r2SCAN meta-GGA gives Ga4Pt4K(310) surface (space group I422) a surface energy of 0.67 J/m².

r2SCAN meta-GGA gives Ti3Zn2O8 (space group P63mc) a shear modulus G of 56 GPa and an elastic modulus (E) of 151 GPa.

r2SCAN meta-GGA gives ScCo (space group Pm-3m) a formation energy from the elements of -0.29 eV atom⁻¹.

r²SCAN+rVV10 gives Ti3Ba4O10(113) surface (space group Cmce) a surface energy of 1.00 J/m².

DFT (PBEsol) gives V3Si2(201) surface (space group P4/mbm) a work function of 4.75 eV.

DFT (PBEsol) predicts that BiNi2Te (space group P-6m2) has a shear modulus G of 42 GPa and an elastic modulus (E) of 113 GPa.

r2SCAN meta-GGA gives V7O13 (space group P-1) a largest atom-resolved magnetic moment of 1.21 Bohr magnetons, a J_s of 0.53 T and an energy advantage of parallel spin alignment over the best alternative arrangement of 10 meV per magnetic atom.

HSE06 hybrid DFT gives indium sulphide (space group I41/amd) a bandgap calculated with spin–orbit coupling (SOC) of 1.90 eV, a crystal density of 4.51 g/cm3 and an energy relative to competing phases of -40 meV atom⁻¹. Experimentally, In2S3 (I41/amd) has a band gap of 2.0 eV (beta, tetragonal, single crystal, optical absorption) and a density of 4.63 g/cm³.